## N in #205
rev-vdW-DF2 results
volume: 21.4 Å³ per atom

## Ga2BeTe4 in #82
HSE results
volume: 28.7 Å³ per atom

## Al2GaBSb4 in #44
GGA-PBEsol results
volume: 25.8 Å³ per atom

## Lu3O8 in P-62m
r²SCAN results
volume: 14.1 Å³ per atom

## ZnCuRuMg in #47, +1.2% isotropic strain within the (001) plane
GGA-PBEsol results
volume: 13.8 Å³ per atom

## TiSc2P3 in #164
r²SCAN results
volume: 17.6 Å³ per atom

## SnCoCu2S4 in #42, -3% axial strain in the [010] direction
GGA-PBEsol results
volume: 18.4 Å³ per atom
experiment: unstrained SnCoCu2S4 (I-42m): volume = 19.63 Å³/atom (diffraction)

## Sn2NaAs2 in #166
r²SCAN results
volume: 25.9 Å³ per atom
experiment: volume = 25.55 Å³/atom (diffraction)

## C3H12InN in R3m, at 3 GPa
SCAN+rVV10 results
volume: 8.4 Å³ per atom

## TaInO4 in #1
PET-MAD-S 1.6+D3(BJ) (machine-learned potential) results
volume: 12.0 Å³ per atom
experiment: TaInO4 (P2/c): volume = 11.98 Å³/atom (diffraction)

## Al3PAs2 in #71
MACE-MPA-0 (machine-learned potential) results
volume: 17.6 Å³ per atom

## CdAu2SiSe4 in #121
r²SCAN results
volume: 25.3 Å³ per atom

## β-W, +2% axial strain in the [111] direction
EAM (force field) results
volume: 15.4 Å³ per atom
experiment: unstrained W (Pm-3n): volume = 16.42 Å³/atom (diffraction)

## In3Zn3Ir4 in #10
LDA results
volume: 17.1 Å³ per atom

## Ni10HgAu in C2/m
SevenNet-l3i5 (machine-learned potential) results
volume: 12.2 Å³ per atom

## W2BiNaO8 in #12
HSE results
volume: 13.6 Å³ per atom

## PtCa2O4 in #65, external pressure of 6 GPa
HSE results
volume: 13.7 Å³ per atom

## GaInSb2 in #123, +1% axial strain in the [110] direction
r²SCAN results
volume: 26.3 Å³ per atom

## C10H8N6 in P21, at 1 GPa
PET-OMat-S+D3(BJ) (machine-learned potential) results
remark: doubtful: it relaxed to a cell whose proportions differ from the given one's by over 8%
volume: 9.8 Å³ per atom
experiment: C10H8N6 (P21) at ambient pressure: volume = 9.85 Å³/atom (296 K, diffraction)

## CuTiB in #166
r²SCAN-L results
volume: 11.7 Å³ per atom

## AuIr3Hf4 in #6
HISS results
volume: 18.1 Å³ per atom

## BiKSTe in #8
r²SCAN results
volume: 33.4 Å³ per atom

## Cu2Pt2Zr3Hf5 in #8, external pressure of 6 GPa
GGA-PBEsol results
volume: 18.1 Å³ per atom

## KBaMo6S6 in P-6
HSE results
volume: 20.8 Å³ per atom